First-principles data

At the r2SCAN level, Al4As3Bi in Amm2 shows a bulk modulus of 65 GPa.

At the evGW0@r²SCAN level, 4H-SiC in P63mc shows a calculated bandgap of 3.31 eV. In experiments on it, the band gap is 3.26 eV (4H polytype).

According to LDA, ordered CdPbSe0.5Te1.5 in R3m has an electron band mass of 0.52 m_0.

According to MACE-MPA-0 (machine-learned potential), Li2ZnSnSeTe3 in Cm has a Hill shear modulus of 11.71 GPa, a Young's modulus E in the Hill approximation of 30.80 GPa, a Hill-averaged Poisson ratio of 0.315, a longitudinal sound velocity v_l (polycrystalline) of 3.086 km s⁻¹, a shear sound speed (polycrystalline) of 1.603 km s⁻¹ and a Debye temperature from elastic constants of 171.8 K.

According to SevenNet-l3i5+D3(BJ) (machine-learned potential), CsNaO in P4/nmm has a volume per atom of 21.4 A^3/atom.

According to HSE06, AgSbF6 in R-3 has a lowest zone-center optical phonon frequency (negative if imaginary) of 34.72 cm-1.

According to HSE06+D3, Kr in P6_3/mmc (at 3 GPa) has a calculated bandgap of 8.93 eV. Experiment gives Kr (solid, Fm-3m) at ambient pressure a band gap of 11.61 eV.

According to PBEsol, InBr in Cmcm has a lowest zone-center optical phonon frequency (negative if imaginary) of 23.11 cm-1.

At the rigid-ion Morse (force field) level, NiAs-type BaO in P6_3/mmc (-3% biaxial strain in the (11-20) plane) shows a volume per atom of 20.3 A^3/atom.

According to HISS, In2AlNAs2 in I-4m2 has a calculated bandgap of 0.50 eV.

According to PBEsol, Mg2Si in P4/nmm has an enthalpy of formation of -0.08 eV atom⁻¹. Experimentally, Mg2Si (cubic, Fm-3m) has a formation enthalpy of -63.59 kJ/mol.

According to r²SCAN+rVV10, KTlPbI4 in Cm has an electron band mass of 0.43 m_0.

According to PET-OMAD-S (machine-learned potential), MgZnIn in P-62m has a Hill shear modulus of 19.24 GPa, a Young's modulus E in the Hill approximation of 51.39 GPa, a single-crystal elastic constant C11 of 84.63 GPa, a single-crystal elastic constant C12 of 38.37 GPa, a single-crystal elastic constant C13 of 42.53 GPa and a single-crystal elastic constant C33 of 59.20 GPa.

According to r2SCAN, NbPt in P4/mmm has an enthalpy of formation of -0.72 eV atom⁻¹.

According to r2SCAN, SrCaAu2Zn in Imm2 (-1% uniaxial strain along [001]) has a longest center-to-vertex distance in the Sr coordination polyhedron of 3.938 Å and an average strain perpendicular to the loading direction of 0.277 %.

At the PBEsol level, Cu3Si2 in R-3m shows a lowest zone-center optical phonon frequency (negative if imaginary) of 89.04 cm-1.

At the PBEsol level, LaPdGeC in P4/nmm shows a single-crystal elastic constant C33 of 209.2 GPa, a single-crystal elastic constant C44 of 50.69 GPa, a Hill-averaged Poisson ratio of 0.324, a longitudinal sound velocity v_l (polycrystalline) of 4.897 km s⁻¹, a shear sound speed (polycrystalline) of 2.501 km s⁻¹ and a Debye temperature from elastic constants of 318.8 K.

According to LDA, HfRuCoZn in F-43m (on the lattice of HfRuCoAl) has a magnetic moment of 0.00 Bohr magnetons per atom.

According to HISS, MgInZr8Au2 in I4/mmm has an electronic DOS in a window of about ±0.4 eV centered on the Fermi energy of 0.509 states/eV per atom.

At the PET-MAD-S 1.6 (machine-learned potential) level, PtCdAgZn in P4mm shows a bulk modulus of 95 GPa.

According to HSE06, ordered In0.5Ga0.25Al0.25As0.75P0.25 in Cm (-2% biaxial strain in the (001) plane) has a longest center-to-vertex distance in the In coordination polyhedron of 2.648 Å and an out-of-plane strain normal to (001) of 1.623 %.

According to optB88-vdW, Sr4AsSbBr2 in P2/m has a volume per atom of 34.8 A^3/atom.

At the LDA level, ordered In0.5Al0.5Sb in P-4m2 (remark: without LO-TO splitting) shows a maximum zone-center phonon frequency (no LO-TO splitting) of 326 cm-1.

At the rVV10 level, MnS2 in R-3m (+3.6% biaxial strain in the (0001) plane, other dimensions held) (remark: doubtful: the gap is so narrow that the bands may be crossed or inverted) shows a calculated bandgap of 0.08 eV. Experiment gives unstrained MnS2 (Pa-3) a band gap of 2.0 eV (approximate value quoted from Zhou et al.).